Compound; Space group; System; Theory; Result; measured
Si2CGe; Cm; neutral Si vacancy (site 8 of 8), 48-atom cell; HSE12s; density of states within about 0.4 eV of the Fermi energy 0.114 states/eV per atom; -
layered perovskite strontium pyroniobate; Cmc2_1, No. 36; -; SevenNet-l3i5 (machine-learned potential); atomic volume 14.5 Å3/atom; volume = 13.58 Å³/atom (diffraction)
Ba2OsH6; Fm-3m; (111) surface, 9.2 Å film; vdW-DF2; E_vac − E_VBM 2.36 eV; -
tetragonal Cu3Pd (100) surface; I4/mmm, No. 139; 3.7 Å film; HSE06; calculated band gap 0.00 eV; bulk Cu3Pd (Fm-3m): band gap = 0 eV (a metal, no gap)
CrIr2; P-62m; (10-10) surface, 6.2 Å film; TM; "density of states within about 0.2 eV of the Fermi energy 1.245 states/eV per atom; near-EF spin polarization 19.68 %; maximum local spin moment 2.500 Bohr magnetons"; -
tetragonal ZnPt2Sc; P4/mmm, No. 123; -; r2SCAN; density of states within about 0.4 eV of the Fermi energy 0.253 states/eV per atom; -
NbVC; C2/m; (010) surface, 4.5 Å film; PET-OMAD-S (machine-learned potential); surface energy per unit area 3.06 J m⁻²; -
BaMnRhP2; I-4m2; (100) surface, 3.9 Å film; PBEsol; magnetization M 0.65 μ_B/atom; -